- ordered Sr0.5Ca0.5Se2 (Imma): r2SCAN meta-GGA computed band gap 0.0 eV
- Sc4PAsBi2 (Cmmm), P2/m-type order, 62% pairs of dissimilar atoms: r2SCAN meta-GGA density 6.202 g/cm³, mean distance to the nearest neighbour 2.842 Å
- C4HN5 (P21/c), +2.4% biaxial strain in the (010) plane: PET-MAD-S 1.6+D3(BJ) (machine-learned potential) volume 13 Å³/atom; vs measured: unstrained C4HN5 (P21/c): volume 12.52 Å³/atom (110 K, diffraction)
- TlNiTe (C2/m), lattice parameters set to NiTlSe values: vdW-DF-cx computed band gap 0.0 eV
- VMo3S8 (Pmm2): HSE06 hybrid DFT density of states within about 0.4 eV of the Fermi level 0.182 states/eV per atom
- SnW3Se5Te3 (P3m1): rVV10 energy of formation 0.0 eV/atom
- ScRhAuSn (I-4m2): r2SCAN meta-GGA density of states within about 0.2 eV of the Fermi level 0.548 states/eV per atom, mean Fermi velocity 3.936 10⁵ m/s
- In5BAs6 (Pm): TASK median energy of the optical transitions 4.175 eV
- Sr3Sb2O8 (R-3m): r2SCAN meta-GGA volume 16 Å³/atom
- IrFe3Sc2 (R-3m), ↑↑↓ spin order: r2SCAN meta-GGA density of states within about 0.2 eV of the Fermi level 0.738 states/eV per atom, spin polarisation near the Fermi level -20.67 %, largest spin moment on one atom 2.592 μB
- Sc2Se2Te (Immm), (001) plane strained biaxially by -0.5%: SCAN+rVV10 hole mass (harmonic mean over directions) 0.245 m_e, energy relative to the unstrained cell 0.664 meV/atom, mean in-plane stress, positive in tension -0.709 GPa
- Cu5Nb3 (P4/mmm): SevenNet-l3i5 (machine-learned potential) (remark: doubtful: it relaxed to a cell whose proportions differ from the given one's by over 8%) bulk modulus 160 GPa
- Fe5Co2Ni (R3m): HISS computed band gap 0.0 eV
- Zn2Ba4PNAs2 (Pm), -1.5% equibiaxial strain in (001), other strain components zero: BLYP+D3(BJ) (remark: doubtful) mean electron mass 0.71 m_e
- AlSnIr2Fe2Ti2 (P-4m2), under uniaxial strain of -3% in the [110] direction, other dimensions fixed: HSE06 hybrid DFT net moment 0.1 μB/atom
- KO2Cl (Cmcm): r2SCAN meta-GGA computed band gap 2.6 eV